First-principles data

Task: estimate the PET-OMat-S (machine-learned potential) result for Pb2Si3Ge (P-6m2).
Answer: V/N 27.8 Å3/atom

Q: What does PET-OMat-S (machine-learned potential) give for HgCdSTe (R3m, rhombohedral)?
A: The V/N is 31.4 Å3/atom.

Task: estimate the PBE result for zinc-blende boron nitride.
Answer: V/N 5.9 Å3/atom
As measured, it has a volume of 5.91 Å³/atom (diffraction).

Q: What does PBE give for LiCuCl2 (P3m1, trigonal)?
A: The V/N is 20.4 Å3/atom.